Calculated properties

When CaCdCl4 (C2/m) is calculated with r2SCAN (remark: doubtful: it includes the strain energy of another functional's geometry), the E_form is -2.0 eV/atom.
We ran rev-vdW-DF2 on TaPt3SSe7 (P3m1) and found that its E_form is -0.5 eV/atom.
When PtB (P63/mmc) (on the lattice of LiB) is calculated with PBEsol, the DOS within ~0.2 eV of E_F is 0.368 states/eV per atom and the Fermi velocity averaged over the Fermi surface is 6.200 10⁵ m/s.
When LaMnPO (P4/nmm) (4 GPa) is calculated with CHGNet 0.3.0 (machine-learned potential), the atomic volume is 16 Å³/atom.
We ran PBE on simple cubic antimony and found that its DOS within ~0.2 eV of E_F is 0.502 states/eV per atom and its Fermi velocity averaged over the Fermi surface is 15.59 10⁵ m/s.
When Al3PAs2 (P3m1) is calculated with PBE, the static relative permittivity is 11.
We ran PBE+D3(BJ) on ordered GaTe0.25Se0.625S0.125 (Pm) and found that its lattice parameter a is 6.616 Å, its lattice constant b is 3.834 Å, its c lattice constant is 16.18 Å, its volumetric mass density is 5.016 g/cm^3, its average nearest-neighbor distance is 2.469 Å and its interaxial angle β in the conventional cell is 90.48 degrees.
When TlGaSeTe (Fmmm) (under uniaxial strain of +2% in the [100] direction) is calculated with HSE06@PBE, the calculated E_gap is 0.9 eV.
We ran rSCAN on La2Pd2Bi (P4/mbm) and found that its DOS within ~0.2 eV of E_F is 0.650 states/eV per atom.
We ran optB88-vdW on AuAgHg2 (Pmm2) (remark: doubtful: it includes the strain energy of another functional's geometry) and found that its E_form is 0.1 eV/atom.
When ordered In0.5Ga0.5Se (P4/mmm) is calculated with PBE, the volumetric mass density is 5.975 g/cm^3, the average nearest-neighbor distance is 2.868 Å, the lattice parameter a is 4.057 Å, the c lattice constant is 5.784 Å and the mean Se-site bond distance (CN = 6) is 2.876 Å.
We ran PBEsol on NaZn2Ge2 (I4/mmm) and found that its atomic volume is 19 Å³/atom.
When K2As2SnS6 (P-3) (constrained to the Tl2As2SnS6 lattice) is calculated with HSE06@PBE, the calculated lowest direct bandgap is 2.465 eV.
When ordered MnP0.5As0.5 (Pmn21) is calculated with PBE, the spin polarization near the Fermi level is -52.14 % and the maximum site-projected spin moment is 1.618 μB.
When EuNb2O6 (P4/mmm) (under uniaxial strain of -1% in the [001] direction) is calculated with PBEsol (remark: doubtful), the DOS within ~0.2 eV of E_F is 0.567 states/eV per atom and the spin polarization near the Fermi level is 78.53 %.
We ran PBE on SnSi4C5 (I-4m2) (+3.6% shear strain between [100] and [001]) (remark: doubtful) and found that its static relative permittivity is 11.
We ran HSE06@PBE on KSb2 (C2/m) and found that its calculated E_gap is 0.7 eV.
We ran PBEsol on Hf2SiN4 (Fd-3m) ((111) in-plane biaxial strain of +1%) and found that its strain energy is 3.204 meV per atom and its mean in-plane normal stress in the tension-positive convention is 4.721 GPa.
When Sr2HfSnO6 (I4/m) (on the lattice of Sr2TiSnO6) is calculated with PBE0, the calculated E_gap is 7.3 eV.
When RuCoAl2 (P4/mmm) is calculated with r2SCAN (remark: doubtful: it includes the strain energy of another functional's geometry), the E_form is -0.6 eV/atom.
We ran PBE+D3(BJ) on antimony selenoiodide (Pnma) (under uniaxial strain of -0.5% in the [100] direction) and found that its lattice parameter a is 8.585 Å, its lattice constant b is 4.112 Å, its c lattice constant is 10.41 Å, its volumetric mass density is 5.921 g/cm^3, its average nearest-neighbor distance is 2.819 Å and its minimum first-shell coordination distance d_min of I is 3.154 Å. Measurements on SbSeI (Pnma) find a = 8.698, b = 4.127, c = 10.412 Å (structure determination, on the paper's own axes). Measurements on unstrained SbSeI (Pnma) find a density of 5.88 g/cm³ (298 K, X-ray).
We ran r2SCAN on K2TeOF4 (Cmcm) (3 GPa) and found that its lattice parameter a is 6.122 Å, its lattice constant b is 12.71 Å, its c lattice constant is 6.484 Å, its volumetric mass density is 3.919 g/cm^3, its average nearest-neighbor distance is 2.148 Å and its minimum first-shell coordination distance d_min of Te is 1.789 Å. In experiments on K2TeOF4 (Cmcm), a = 6.3, b = 13.989, c = 6.517 Å (diffraction, on the paper's own axes).
When YFe3 (R-3m) (-0.8% biaxial strain in the (0001) plane) is calculated with PBE, the DOS within ~0.4 eV of E_F is 1.017 states/eV per atom, the spin polarization near the Fermi level is -16.69 %, the maximum site-projected spin moment is 2.205 μB, the strain energy is 1.236 meV per atom and the mean in-plane normal stress in the tension-positive convention is -1.529 GPa. In experiments on unstrained YFe3 (R-3m), the ordered moment is 1.77 μB (polycrystal, for Fe, 2 K, mean over Fe sites).
When PbZnSSe (R3m) is calculated with WC, the hole conductivity effective mass (directional harmonic mean) is 0.448 mₑ.